Computed values

formula	space group	system	experiment	theory	remark	result
scandium aluminum nitride Sc₄AlN₅	C2/m	-	-	GGA-PBE	-	unit cell dimension a 10.40 Å; length of lattice vector b 3.139 Å; unit-cell parameter c 7.692 Å; crystal density 4.191 g cm⁻³; average nearest-neighbor distance 2.190 Å; β angle of the conventional unit cell 119.1 degrees
InGaSe2	P4/mmm	-	-	WC	-	calculated E_gap 0.0 eV
scandium aluminum nitride ScAlN₂	P-3m1	-	-	DFT-LDA	doubtful: the gap is so narrow that the bands may be crossed or inverted	calculated E_gap 0.1 eV
β-molybdenum monoboride	Cmcm	at 5 GPa	MoB (I41/amd) at ambient pressure: volume 10.23 Å³/atom (diffraction)	r²SCAN	-	volume 10 Å³ per atom
wurtzite CdSe	P63mc	+1.6% biaxial strain in the (0001) plane	unstrained CdSe (hexagonal, P63mc): band gap 1.7 eV	HSE06@PBE	-	calculated E_gap 1.4 eV
TaIrV intermetallic	Pnma	-	-	GGA-PBEsol	-	DOS within ~0.4 eV of E_F 0.855 states/eV per atom; Hill-averaged shear modulus G_H 78.44 GPa; VRH Young's modulus 213.0 GPa
lanthanum yttrium tantalum oxide LaYTa₂O₈	C2	-	-	GGA-PBE	-	volume 13 Å³ per atom
B2 CaHg	-	-	a = 3.758 Å (CsCl type)	GGA-PBEsol	-	unit cell dimension a 3.722 Å; crystal density 7.749 g cm⁻³; average nearest-neighbor distance 3.224 Å